Relaxed structures from a DFT study of Mn on Sc's site in Sc2O3 (Ia-3)

They can include metastable forms and reference structures, such as a clean host or a free molecule. Learned potentials proposed many of the starting structures, and made any amorphous part.

A periodic cell (MnO48Sc31, charge +4), relaxed in r2SCAN with forces of up to 0.18 eV/Å left:
80
Lattice="0 0 -9.8336 0 9.8336 0 9.8336 0 0" pbc="T T T"
O 6.31 3.642 -8.88
O 1.385 6.281 -8.861
O 8.52 8.554 -8.885
O 3.273 1.096 -8.617
O 8.879 1.398 -8.561
O 0.913 3.575 -8.566
O 5.827 6.351 -8.562
O 3.913 8.559 -8.464
O 6.167 0.951 -8.441
O 3.623 3.886 -8.429
O 8.532 5.871 -8.427
O 1.447 9.033 -8.303
Sc 4.963 2.484 -7.684
Sc 9.794 7.329 -7.68
Mn 2.754 0.014 -7.375
Sc 7.728 0.001 -7.378
Sc 2.114 4.914 -7.384
Sc 7.029 4.918 -7.374
Sc 9.788 2.509 -7.076
Sc 4.956 7.349 -7.064
O 1.444 0.798 -6.467
O 3.915 1.272 -6.285
O 8.532 3.965 -6.327
O 3.616 5.943 -6.326
O 6.165 8.881 -6.314
O 5.828 3.485 -6.188
O 0.915 6.252 -6.191
O 8.88 8.433 -6.194
O 3.261 8.744 -6.149
O 8.52 1.281 -5.872
O 1.386 3.549 -5.899
O 6.308 6.193 -5.873
Sc 4.998 0.036 -4.886
Sc 2.494 2.12 -4.9
Sc 7.394 2.791 -4.915
Sc 4.918 4.931 -4.911
Sc 9.815 4.883 -4.904
Sc 2.388 6.969 -4.894
Sc 7.376 7.695 -4.911
Sc 9.805 9.795 -4.881
O 6.328 1.272 -3.998
O 3.52 3.624 -3.99
O 8.451 6.195 -3.976
O 1.452 8.546 -4.003
O 0.972 1.386 -3.674
O 3.658 0.928 -3.556
O 8.884 3.505 -3.634
O 3.958 6.327 -3.642
O 5.853 8.445 -3.634
O 6.199 3.973 -3.537
O 1.293 5.849 -3.532
O 8.575 8.885 -3.518
Sc 4.925 2.468 -2.801
Sc 0.001 7.36 -2.774
Sc 2.15 0 -2.46
Sc 2.818 4.916 -2.456
Sc 7.71 4.919 -2.459
Sc 7.051 9.831 -2.462
Sc 0 2.473 -2.148
Sc 4.92 7.362 -2.118
O 8.574 0.947 -1.403
O 1.29 3.985 -1.392
O 6.199 5.86 -1.383
O 3.656 8.904 -1.368
O 5.855 1.383 -1.284
O 3.961 3.505 -1.28
O 8.887 6.33 -1.286
O 0.971 8.45 -1.252
O 1.453 1.292 -0.923
O 8.449 3.638 -0.949
O 3.518 6.212 -0.929
O 6.326 8.561 -0.922
Sc 9.817 0.041 -0.034
Sc 7.377 2.141 -0.011
Sc 2.387 2.868 -0.029
Sc 4.914 4.905 -0.014
Sc 9.817 4.948 -0.015
Sc 7.394 7.04 -0.006
Sc 2.489 7.722 -0.015
Sc 4.989 9.796 -0.03

A periodic cell (MnO48Sc31, charge +4, atomic moments summing to 1.9 μB), relaxed in r2SCAN with forces of up to 0.33 eV/Å left:
80
Lattice="0 0 -9.8336 0 9.8336 0 9.8336 0 0" pbc="T T T"
Sc 2.487 7.719 -9.83
O 6.315 3.631 -8.879
O 1.39 6.252 -8.87
O 8.506 8.557 -8.885
O 3.234 1.132 -8.628
O 8.882 1.401 -8.559
O 0.917 3.559 -8.562
O 5.838 6.332 -8.564
O 3.939 8.544 -8.488
O 6.164 0.949 -8.43
O 3.627 3.898 -8.425
O 8.54 5.873 -8.429
O 1.421 8.987 -8.316
Sc 4.937 2.468 -7.664
Sc 9.82 7.343 -7.688
Mn 2.693 0.007 -7.379
Sc 2.111 4.917 -7.379
Sc 7.038 4.918 -7.378
Sc 7.729 9.831 -7.375
Sc 9.821 2.491 -7.063
Sc 4.946 7.361 -7.091
O 1.418 0.855 -6.442
O 3.934 1.285 -6.262
O 8.543 3.963 -6.324
O 3.628 5.934 -6.333
O 6.162 8.885 -6.324
O 5.841 3.497 -6.191
O 0.918 6.267 -6.192
O 8.876 8.435 -6.197
O 3.223 8.701 -6.139
O 8.505 1.283 -5.87
O 1.393 3.583 -5.881
O 6.317 6.198 -5.874
Sc 4.98 0.044 -4.905
Sc 2.487 2.111 -4.919
Sc 7.395 2.794 -4.922
Sc 4.92 4.939 -4.91
Sc 9.829 4.891 -4.912
Sc 2.394 6.979 -4.907
Sc 7.376 7.701 -4.917
Sc 9.827 9.798 -4.903
O 6.325 1.276 -3.998
O 3.526 3.629 -3.992
O 8.444 6.202 -3.969
O 1.448 8.546 -3.995
O 0.965 1.387 -3.669
O 8.885 3.504 -3.631
O 3.961 6.332 -3.648
O 5.857 8.449 -3.641
O 3.658 0.933 -3.547
O 6.202 3.978 -3.529
O 1.291 5.854 -3.53
O 8.578 8.894 -3.522
Sc 4.917 2.467 -2.798
Sc 0.009 7.366 -2.779
Sc 2.813 4.92 -2.461
Sc 7.713 4.922 -2.46
Sc 2.153 9.831 -2.461
Sc 7.047 9.83 -2.459
Sc 0.015 2.465 -2.146
Sc 4.917 7.366 -2.124
O 8.579 0.945 -1.402
O 1.293 3.978 -1.389
O 6.205 5.857 -1.39
O 3.655 8.901 -1.374
O 5.859 1.386 -1.282
O 3.962 3.501 -1.276
O 8.892 6.331 -1.286
O 0.964 8.447 -1.253
O 8.445 3.635 -0.951
O 1.448 1.284 -0.93
O 3.527 6.207 -0.933
O 6.32 8.559 -0.923
Sc 9.831 0.032 -0.018
Sc 7.377 2.134 -0.006
Sc 2.397 2.848 -0.015
Sc 4.917 4.902 -0.012
Sc 9.832 4.946 -0.005
Sc 7.395 7.041 -0.001
Sc 4.97 9.792 -0.016

A periodic cell (MnO48Sc31, charge +2, atomic moments summing to 2 μB), relaxed in r2SCAN with forces of up to 0.14 eV/Å left:
80
Lattice="0 0 -9.8336 0 9.8336 0 9.8336 0 0" pbc="T T T"
O 6.306 3.639 -8.89
O 1.39 6.251 -8.878
O 8.509 8.556 -8.895
O 3.347 1.155 -8.698
O 8.886 1.403 -8.552
O 0.921 3.555 -8.558
O 5.827 6.342 -8.554
O 3.952 8.533 -8.493
O 6.183 0.948 -8.44
O 3.619 3.932 -8.438
O 8.537 5.874 -8.424
O 1.438 8.993 -8.327
Sc 4.921 2.463 -7.701
Sc 9.827 7.354 -7.698
Mn 2.775 -0.001 -7.38
Sc 2.113 4.919 -7.376
Sc 7.019 4.92 -7.377
Sc 7.729 9.83 -7.378
Sc 9.826 2.479 -7.057
Sc 4.92 7.372 -7.055
O 1.438 0.838 -6.43
O 3.951 1.294 -6.265
O 8.537 3.963 -6.331
O 3.619 5.905 -6.315
O 6.182 8.883 -6.315
O 5.826 3.496 -6.202
O 0.92 6.283 -6.194
O 8.886 8.428 -6.203
O 3.344 8.677 -6.059
O 8.506 1.278 -5.863
O 1.39 3.583 -5.876
O 6.305 6.196 -5.862
Sc 4.949 0.016 -4.916
Sc 2.485 2.099 -4.924
Sc 7.383 2.797 -4.924
Sc 4.914 4.925 -4.916
Sc 9.82 4.894 -4.917
Sc 2.408 7.005 -4.907
Sc 7.371 7.702 -4.917
Sc 9.831 9.79 -4.906
O 6.312 1.276 -4.004
O 3.52 3.622 -3.992
O 8.446 6.199 -3.974
O 1.422 8.536 -3.972
O 0.953 1.386 -3.675
O 8.89 3.508 -3.638
O 3.964 6.328 -3.642
O 5.852 8.443 -3.632
O 3.646 0.932 -3.542
O 6.201 3.971 -3.533
O 1.29 5.845 -3.531
O 8.564 8.899 -3.526
Sc 4.917 2.464 -2.806
Sc 9.833 7.367 -2.784
Sc 2.133 0.003 -2.461
Sc 7.033 0.002 -2.46
Sc 2.814 4.914 -2.461
Sc 7.71 4.915 -2.462
Sc 9.83 2.467 -2.136
Sc 4.917 7.369 -2.116
O 8.563 0.94 -1.395
O 1.29 3.985 -1.389
O 6.201 5.858 -1.389
O 3.647 8.906 -1.378
O 5.851 1.396 -1.287
O 3.963 3.504 -1.278
O 8.889 6.321 -1.285
O 0.952 8.452 -1.247
O 1.422 1.3 -0.947
O 8.445 3.634 -0.946
O 3.52 6.211 -0.932
O 6.313 8.559 -0.918
Sc 9.831 0.044 -0.017
Sc 7.371 2.131 -0.001
Sc 2.408 2.83 -0.01
Sc 4.914 4.908 -0.005
Sc 9.82 4.939 -0.004
Sc 7.383 7.037 -0.001
Sc 2.485 7.734 -0.002
Sc 4.95 9.817 -0.006

A periodic cell (MnO48Sc31, atomic moments summing to 3.9 μB), relaxed in r2SCAN with forces of up to 0.26 eV/Å left:
80
Lattice="0 0 -9.8336 0 9.8336 0 9.8336 0 0" pbc="T T T"
Sc 4.907 0.034 -9.815
Sc 7.371 7.04 -9.831
Sc 2.471 7.753 -9.813
O 3.556 1.35 -8.993
O 6.304 3.638 -8.902
O 1.39 6.233 -8.89
O 8.476 8.552 -8.899
O 8.899 1.404 -8.552
O 0.928 3.539 -8.552
O 5.829 6.343 -8.548
O 3.913 8.548 -8.453
O 6.221 0.941 -8.44
O 3.621 4.001 -8.445
O 8.536 5.864 -8.43
O 1.335 8.955 -8.383
Sc 4.893 2.439 -7.755
Sc 0.005 7.37 -7.712
Sc 2.105 4.919 -7.376
Sc 7.009 4.921 -7.377
Mn 2.699 9.831 -7.379
Sc 7.736 9.83 -7.378
Sc 0.004 2.463 -7.044
Sc 4.892 7.396 -7
O 1.336 0.875 -6.374
O 3.914 1.282 -6.304
O 8.536 3.973 -6.326
O 3.621 5.838 -6.307
O 6.221 8.89 -6.315
O 5.829 3.495 -6.209
O 0.927 6.299 -6.201
O 8.898 8.427 -6.202
O 8.474 1.281 -5.859
O 1.391 3.601 -5.864
O 6.303 6.198 -5.85
O 3.555 8.484 -5.763
Sc 2.473 2.08 -4.947
Sc 7.371 2.795 -4.929
Sc 4.911 4.904 -4.92
Sc 9.832 4.906 -4.916
Sc 2.464 7.011 -4.906
Sc 7.375 7.715 -4.914
Sc 0.01 9.803 -4.916
Sc 4.906 9.8 -4.94
O 6.312 1.282 -3.992
O 3.515 3.608 -4
O 8.442 6.199 -3.976
O 1.393 8.535 -3.956
O 0.944 1.392 -3.663
O 8.89 3.514 -3.639
O 3.986 6.29 -3.615
O 5.864 8.433 -3.625
O 3.634 0.934 -3.542
O 6.206 3.971 -3.528
O 1.279 5.84 -3.515
O 8.554 8.896 -3.525
Sc 4.919 2.454 -2.816
Sc 0.004 7.369 -2.794
Sc 2.12 0.003 -2.46
Sc 7.024 0.002 -2.46
Sc 2.811 4.914 -2.461
Sc 7.715 4.914 -2.462
Sc 0.002 2.464 -2.126
Sc 4.918 7.38 -2.106
O 8.553 0.941 -1.396
O 1.278 3.99 -1.406
O 6.205 5.859 -1.394
O 3.634 8.904 -1.377
O 5.863 1.405 -1.294
O 3.985 3.54 -1.305
O 8.888 6.315 -1.284
O 0.943 8.445 -1.259
O 1.393 1.3 -0.962
O 8.441 3.633 -0.945
O 3.515 6.225 -0.924
O 6.312 8.553 -0.93
Sc 0.01 0.031 -0.007
Sc 7.375 2.12 -0.004
Sc 2.464 2.823 -0.011
Sc 4.91 4.929 -0.001
Sc 9.831 4.927 -0.006

A periodic cell (MnO48Sc31, charge -2, atomic moments summing to 4 μB), relaxed in r2SCAN with forces of up to 0.22 eV/Å left:
80
Lattice="0 0 -9.8336 0 9.8336 0 9.8336 0 0" pbc="T T T"
Sc 0.001 4.933 -9.825
Sc 4.911 4.931 -9.829
Sc 7.387 7.03 -9.821
Sc 4.881 9.832 -9.781
O 3.637 1.399 -9.065
O 6.301 3.63 -8.906
O 1.409 6.216 -8.898
O 8.436 8.552 -8.896
O 8.892 1.405 -8.561
O 0.93 3.527 -8.555
O 3.986 8.386 -8.55
O 5.872 6.308 -8.54
O 1.255 8.934 -8.549
O 6.22 0.933 -8.434
O 3.618 4.008 -8.448
O 8.554 5.852 -8.442
Sc 4.868 2.414 -7.737
Sc 0.084 7.439 -7.686
Sc 7.733 0.002 -7.382
Sc 2.088 4.905 -7.383
Sc 7.028 4.915 -7.382
Mn 2.519 9.403 -7.09
Sc 0.008 2.444 -7.031
Sc 4.92 7.396 -7.015
O 1.267 0.991 -6.303
O 8.541 3.966 -6.31
O 3.606 5.856 -6.334
O 6.227 8.907 -6.322
O 4.029 1.457 -6.152
O 5.862 3.545 -6.217
O 0.857 6.199 -6.216
O 8.854 8.427 -6.204
O 8.432 1.283 -5.865
O 1.397 3.617 -5.853
O 6.31 6.21 -5.855
O 3.677 8.492 -5.695
Sc 2.385 7.065 -5.014
Sc 0.056 9.788 -4.971
Sc 4.943 0.047 -4.946
Sc 2.479 2.096 -4.948
Sc 7.364 2.808 -4.936
Sc 4.897 4.93 -4.931
Sc 9.827 4.887 -4.908
Sc 7.37 7.73 -4.91
O 6.335 1.307 -3.958
O 3.519 3.639 -3.986
O 8.424 6.194 -3.972
O 1.401 8.546 -3.933
O 0.944 1.388 -3.632
O 8.87 3.506 -3.624
O 3.982 6.312 -3.636
O 5.877 8.453 -3.622
O 3.642 0.952 -3.508
O 6.199 3.992 -3.53
O 1.277 5.861 -3.539
O 8.552 8.888 -3.525
Sc 4.92 2.466 -2.803
Sc -0.001 7.38 -2.814
Sc 2.111 0.013 -2.461
Sc 2.81 4.944 -2.484
Sc 7.718 4.918 -2.455
Sc 7.027 9.831 -2.454
Sc 0.007 2.46 -2.121
Sc 4.915 7.387 -2.125
O 8.539 0.959 -1.413
O 1.283 3.998 -1.417
O 6.206 5.86 -1.393
O 3.63 8.897 -1.4
O 5.868 1.397 -1.294
O 3.987 3.565 -1.312
O 8.896 6.315 -1.29
O 0.928 8.446 -1.307
O 1.382 1.304 -0.957
O 8.439 3.636 -0.938
O 3.521 6.219 -0.948
O 6.322 8.54 -0.943
Sc 9.828 0.01 -0.022
Sc 7.361 2.113 -0.004
Sc 2.475 2.814 -0.014
Sc 2.468 7.752 0.001

A periodic cell (MnO48Sc31, charge -1, atomic moments summing to 4.8 μB), relaxed in r2SCAN with forces of up to 0.13 eV/Å left:
80
Lattice="0 0 -9.8336 0 9.8336 0 9.8336 0 0" pbc="T T T"
Sc 2.468 2.8 -9.828
Sc 4.913 4.918 -9.832
Sc 2.462 7.731 -9.825
Sc 0.011 9.828 -9.822
Sc 4.899 9.827 -9.811
O 3.567 1.325 -8.962
O 6.31 3.625 -8.899
O 1.396 6.195 -8.903
O 8.423 8.543 -8.9
O 4.003 8.387 -8.582
O 8.895 1.393 -8.548
O 0.936 3.522 -8.545
O 5.862 6.301 -8.547
O 1.263 8.871 -8.463
O 6.21 0.932 -8.438
O 3.625 3.993 -8.44
O 8.548 5.85 -8.445
Sc 4.899 2.439 -7.728
Sc 0.008 7.385 -7.731
Sc 2.106 4.919 -7.376
Sc 7.024 4.92 -7.377
Mn 2.768 9.833 -7.38
Sc 7.725 9.83 -7.378
Sc 0.005 2.449 -7.024
Sc 4.898 7.396 -7.028
O 1.261 0.96 -6.294
O 8.548 3.987 -6.31
O 3.625 5.845 -6.313
O 6.21 8.899 -6.317
O 4.003 1.443 -6.177
O 5.862 3.536 -6.209
O 0.935 6.316 -6.207
O 8.895 8.438 -6.207
O 8.42 1.29 -5.858
O 1.397 3.64 -5.852
O 6.308 6.21 -5.854
O 3.566 8.509 -5.795
Sc 0.01 0.006 -4.933
Sc 4.898 0.007 -4.944
Sc 2.462 2.102 -4.934
Sc 7.371 2.811 -4.923
Sc 0.002 4.92 -4.921
Sc 4.914 4.916 -4.923
Sc 2.468 7.035 -4.922
Sc 7.369 7.73 -4.917
O 6.314 1.296 -3.975
O 3.519 3.631 -3.982
O 8.434 6.205 -3.982
O 1.389 8.548 -3.982
O 0.932 1.394 -3.622
O 8.897 3.522 -3.63
O 3.982 6.303 -3.626
O 5.855 8.442 -3.63
O 3.624 0.941 -3.517
O 6.203 3.98 -3.524
O 1.285 5.853 -3.52
O 8.541 8.897 -3.523
Sc 4.915 2.453 -2.81
Sc 9.832 7.381 -2.813
Sc 2.106 0.003 -2.46
Sc 7.019 0.003 -2.46
Sc 2.808 4.914 -2.461
Sc 7.723 4.914 -2.462
Sc 9.83 2.453 -2.107
Sc 4.915 7.381 -2.112
O 8.54 0.939 -1.397
O 1.284 3.976 -1.401
O 6.203 5.85 -1.398
O 3.624 8.897 -1.403
O 5.854 1.396 -1.289
O 3.982 3.527 -1.294
O 8.895 6.306 -1.293
O 0.931 8.443 -1.301
O 1.388 1.288 -0.937
O 8.433 3.628 -0.939
O 3.519 6.202 -0.942
O 6.314 8.538 -0.947
Sc 7.369 2.104 -0.001
Sc 0.001 4.913 0
Sc 7.371 7.024 -0.002

A periodic cell (MnO48Sc31, charge +1, atomic moments summing to 2.9 μB), relaxed in r2SCAN with forces of up to 0.15 eV/Å left:
80
Lattice="0 0 -9.8336 0 9.8336 0 9.8336 0 0" pbc="T T T"
Sc 0.026 0.041 -9.827
Sc 7.378 7.046 -9.828
Sc 2.469 7.751 -9.82
O 6.305 3.641 -8.897
O 1.394 6.236 -8.887
O 8.501 8.56 -8.896
O 3.384 1.235 -8.805
O 0.923 3.547 -8.553
O 8.893 1.403 -8.547
O 5.82 6.347 -8.549
O 3.963 8.569 -8.461
O 6.194 0.95 -8.445
O 3.622 3.965 -8.442
O 8.536 5.877 -8.426
O 1.421 8.966 -8.357
Sc 4.908 2.46 -7.731
Sc 0.02 7.376 -7.708
Sc 2.109 4.919 -7.376
Sc 7.021 4.921 -7.377
Mn 2.845 9.832 -7.379
Sc 7.728 9.83 -7.378
Sc 0.018 2.457 -7.047
Sc 4.906 7.375 -7.024
O 1.421 0.865 -6.4
O 3.963 1.26 -6.298
O 8.536 3.961 -6.33
O 3.622 5.873 -6.31
O 6.194 8.881 -6.31
O 5.82 3.49 -6.207
O 0.922 6.29 -6.199
O 8.892 8.427 -6.208
O 3.382 8.597 -5.952
O 8.498 1.273 -5.862
O 1.394 3.598 -5.867
O 6.303 6.194 -5.855
Sc 2.469 2.083 -4.94
Sc 7.379 2.788 -4.931
Sc 4.909 4.915 -4.915
Sc 9.824 4.899 -4.917
Sc 2.426 7.017 -4.917
Sc 7.379 7.711 -4.915
Sc 0.025 9.792 -4.929
Sc 4.92 9.808 -4.918
O 6.302 1.27 -4.004
O 3.516 3.615 -3.995
O 8.441 6.199 -3.975
O 1.402 8.531 -3.949
O 0.948 1.391 -3.677
O 8.885 3.509 -3.64
O 3.968 6.319 -3.634
O 5.852 8.432 -3.627
O 3.634 0.927 -3.55
O 6.202 3.968 -3.532
O 1.279 5.843 -3.526
O 8.558 8.899 -3.531
Sc 4.913 2.46 -2.818
Sc 9.832 7.369 -2.788
Sc 2.117 0.003 -2.46
Sc 7.035 0.002 -2.46
Sc 2.803 4.914 -2.46
Sc 7.711 4.914 -2.462
Sc 9.83 2.465 -2.132
Sc 4.912 7.374 -2.104
O 8.557 0.938 -1.389
O 1.279 3.986 -1.395
O 6.202 5.862 -1.39
O 3.635 8.911 -1.371
O 5.851 1.407 -1.292
O 3.967 3.512 -1.286
O 8.883 6.32 -1.282
O 0.947 8.446 -1.245
O 1.402 1.304 -0.969
O 8.441 3.634 -0.946
O 3.516 6.219 -0.929
O 6.303 8.565 -0.918
Sc 4.922 0.026 -0.005
Sc 7.379 2.124 -0.003
Sc 2.427 2.818 0.001
Sc 4.908 4.919 -0.006
Sc 9.824 4.935 -0.005

A periodic cell (MnO48Sc31, charge +3, atomic moments summing to 1.1 μB), relaxed in r2SCAN with forces of up to 0.17 eV/Å left:
80
Lattice="0 0 -9.8336 0 9.8336 0 9.8336 0 0" pbc="T T T"
Sc 7.372 2.122 -9.83
Sc 9.828 4.941 -9.829
Sc 7.385 7.038 -9.829
Sc 2.481 7.732 -9.826
O 6.311 3.636 -8.886
O 1.391 6.244 -8.873
O 8.505 8.552 -8.887
O 3.333 1.156 -8.706
O 8.89 1.397 -8.552
O 0.924 3.547 -8.556
O 5.824 6.342 -8.556
O 3.94 8.557 -8.468
O 6.182 0.947 -8.438
O 3.624 3.916 -8.437
O 8.538 5.87 -8.427
O 1.428 8.982 -8.329
Sc 4.924 2.455 -7.698
Sc 9.832 7.355 -7.693
Sc 2.116 4.914 -7.373
Sc 7.029 4.922 -7.375
Mn 2.78 9.829 -7.376
Sc 7.726 9.825 -7.374
Sc 0 2.473 -7.056
Sc 4.926 7.37 -7.051
O 1.431 0.844 -6.425
O 3.939 1.27 -6.286
O 8.54 3.959 -6.326
O 3.62 5.909 -6.316
O 6.182 8.882 -6.312
O 5.829 3.49 -6.2
O 0.922 6.276 -6.194
O 8.886 8.429 -6.2
O 3.331 8.672 -6.042
O 8.505 1.277 -5.866
O 1.392 3.579 -5.873
O 6.308 6.192 -5.865
Sc 4.946 0.005 -4.913
Sc 2.482 2.093 -4.923
Sc 7.385 2.788 -4.931
Sc 4.91 4.928 -4.917
Sc 9.825 4.895 -4.921
Sc 2.406 7.003 -4.907
Sc 7.374 7.702 -4.918
Sc 0.003 9.787 -4.91
O 6.311 1.273 -3.998
O 3.52 3.622 -3.996
O 8.444 6.198 -3.968
O 1.42 8.536 -3.969
O 0.955 1.385 -3.674
O 8.884 3.503 -3.634
O 3.961 6.326 -3.642
O 5.853 8.439 -3.634
O 3.646 0.931 -3.547
O 6.202 3.97 -3.528
O 1.287 5.843 -3.525
O 8.565 8.894 -3.52
Sc 4.91 2.464 -2.805
Sc 0.004 7.365 -2.779
Sc 2.813 4.918 -2.461
Sc 7.712 4.92 -2.458
Sc 2.138 9.825 -2.457
Sc 7.032 9.825 -2.458
Sc 0.007 2.455 -2.139
Sc 4.914 7.366 -2.114
O 8.565 0.937 -1.395
O 1.287 3.979 -1.391
O 6.202 5.853 -1.391
O 3.646 8.899 -1.369
O 5.852 1.391 -1.285
O 3.96 3.5 -1.277
O 8.889 6.319 -1.281
O 0.955 8.444 -1.244
O 1.422 1.291 -0.949
O 8.441 3.629 -0.945
O 3.521 6.209 -0.929
O 6.311 8.552 -0.923
Sc 0.007 0.029 -0.006
Sc 2.408 2.823 -0.011
Sc 4.91 4.91 -0.005
Sc 4.948 9.81 -0.004

A periodic cell (MnO96Sc63, atomic moments summing to 3.9 μB), relaxed in r2SCAN:
160
Lattice="-9.8336 -9.8336 0 -9.8336 0 -9.8336 0 -9.8336 -9.8336" pbc="T T T"
O -11.154 -11.044 -18.809
O -13.805 -13.343 -18.388
O -16.041 -15.697 -18.278
Sc -12.638 -14.735 -17.215
Sc -11.923 -9.803 -17.212
Sc -14.746 -12.283 -16.864
Sc -9.841 -7.375 -16.85
O -16.035 -13.81 -16.154
O -10.766 -11.214 -16.065
O -13.455 -10.767 -16.148
O -8.545 -8.903 -16.142
O -15.689 -18.274 -16.048
O -13.807 -16.141 -16.046
O -18.268 -16.035 -15.682
O -13.355 -13.458 -15.695
O -11.226 -8.545 -15.659
Sc -12.29 -16.859 -14.754
Sc -14.749 -14.75 -14.757
Sc -17.208 -12.646 -14.762
Sc -12.287 -11.937 -14.764
Sc -7.371 -7.725 -14.752
Sc -9.829 -9.833 -14.745
O -13.344 -18.386 -13.806
O -16.137 -16.041 -13.813
O -11.23 -13.466 -13.814
O -8.439 -11.125 -13.806
O -13.362 -8.546 -13.809
O -10.767 -16.162 -13.457
O -15.685 -13.354 -13.47
O -13.805 -11.23 -13.47
O -8.891 -8.438 -13.461
O -10.772 -6.308 -13.455
O -13.458 -15.69 -13.364
O -18.374 -13.816 -13.366
O -8.547 -13.82 -13.351
O -11.12 -10.778 -13.362
O -6.202 -8.896 -13.357
Sc -14.739 -17.212 -12.642
Sc -9.835 -12.297 -12.643
Sc -11.936 -14.764 -12.295
Sc -16.852 -14.748 -12.298
Sc -12.64 -9.835 -12.296
Sc -7.727 -9.832 -12.29
Sc -2.799 -9.85 -12.275
Sc -11.942 -4.913 -12.292
Sc -9.851 -17.25 -11.909
Sc -14.738 -12.296 -11.949
Sc -4.927 -12.293 -11.938
Sc -9.83 -7.369 -11.939
O -8.547 -15.743 -11.228
O -13.455 -13.821 -11.229
O -18.679 -11.288 -11.173
O -16.016 -10.765 -11.24
O -6.212 -10.772 -11.225
O -11.119 -8.893 -11.231
O -8.544 -5.843 -11.225
O -11.079 -18.824 -11.12
O -10.763 -13.375 -11.123
O -8.899 -11.229 -11.121
O -13.806 -8.444 -11.121
O -3.955 -8.444 -11.125
O -5.853 -6.315 -11.122
O -10.781 -3.518 -11.127
O -11.234 -16.068 -10.777
O -16.135 -13.461 -10.781
O -6.316 -13.468 -10.771
O -13.346 -11.128 -10.775
O -3.538 -11.12 -10.767
O -8.439 -8.542 -10.77
O -11.221 -6.197 -10.766
Sc -17.211 -11.929 -9.874
Sc -7.383 -16.884 -9.818
Sc -9.835 -14.772 -9.831
Sc -12.287 -12.653 -9.835
Sc -7.38 -11.943 -9.831
Sc -14.741 -9.843 -9.834
Sc -9.834 -9.834 -9.834
Sc -4.927 -9.824 -9.833
Sc -12.288 -7.724 -9.837
Sc -2.457 -7.738 -9.794
Sc -7.38 -7.014 -9.832
Sc -9.832 -4.895 -9.837
Sc -4.917 -4.917 -9.834
Sc -12.284 -2.783 -9.849
O -8.447 -13.47 -8.902
O -11.229 -11.125 -8.898
O -16.131 -8.547 -8.901
O -6.322 -8.538 -8.893
O -13.352 -6.199 -8.897
O -3.533 -6.206 -8.886
O -8.433 -3.599 -8.891
O -8.887 -16.15 -8.541
O -13.815 -13.352 -8.546
O -15.713 -11.223 -8.543
O -5.862 -11.223 -8.547
O -10.769 -8.438 -8.547
O -0.989 -8.378 -8.493
O -8.904 -6.291 -8.545
O -8.588 -0.843 -8.547
O -11.124 -13.824 -8.442
O -8.549 -10.774 -8.437
O -13.456 -8.895 -8.442
O -3.652 -8.901 -8.427
O -6.213 -5.846 -8.439
O -11.12 -3.924 -8.439
Sc -9.817 -2.417 -7.758
Sc -9.838 -12.298 -7.729
Sc -14.742 -7.374 -7.73
Sc -4.931 -7.37 -7.718
Sc -7.726 -14.755 -7.376
Sc -16.869 -9.817 -7.392
Sc -11.941 -9.835 -7.378
Sc -7.028 -9.831 -7.371
Sc -7.732 -4.903 -7.373
Sc -2.816 -4.918 -7.369
Sc -9.832 -7.37 -7.025
Sc -4.928 -2.455 -7.026
O -13.466 -10.771 -6.311
O -8.548 -8.889 -6.305
O -1.294 -5.851 -6.301
O -11.12 -5.847 -6.317
O -6.209 -3.976 -6.305
O -8.896 -13.36 -6.213
O -10.777 -11.229 -6.207
O -5.863 -8.436 -6.197
O -3.983 -6.313 -6.198
O -8.9 -3.505 -6.211
O -6.306 -11.121 -5.859
O -11.228 -8.543 -5.862
O -8.438 -6.201 -5.853
O -3.531 -3.626 -5.854
O -6.325 -1.282 -5.862
Sc -12.296 -11.942 -4.917
Sc -9.838 -9.834 -4.922
Sc -4.917 -9.833 -4.917
Sc -7.381 -7.73 -4.903
Sc -2.461 -7.021 -4.906
Sc -9.834 -4.916 -4.917
Sc -4.919 -4.917 -4.911
Sc -0.001 -4.916 -4.917
Sc -7.378 -2.809 -4.913
Sc -4.917 0 -4.917
O -8.442 -11.122 -4.009
O -6.313 -6.209 -3.972
O -1.4 -3.631 -3.985
O -8.901 -8.453 -3.602
O -5.86 -3.526 -3.622
O -3.978 -1.394 -3.62
O -11.124 -10.764 -3.526
O -6.212 -8.899 -3.519
O -3.633 -5.856 -3.514
Sc -9.826 -12.292 -2.817
Sc -4.921 -7.383 -2.805
Sc -7.744 -9.864 -2.456
Sc -7.03 -4.931 -2.453
O -3.626 -3.969 -1.391
O -5.863 -6.323 -1.28
O -8.512 -8.622 -0.86
Sc -4.917 -4.917 -0.001
Mn 0 0 0
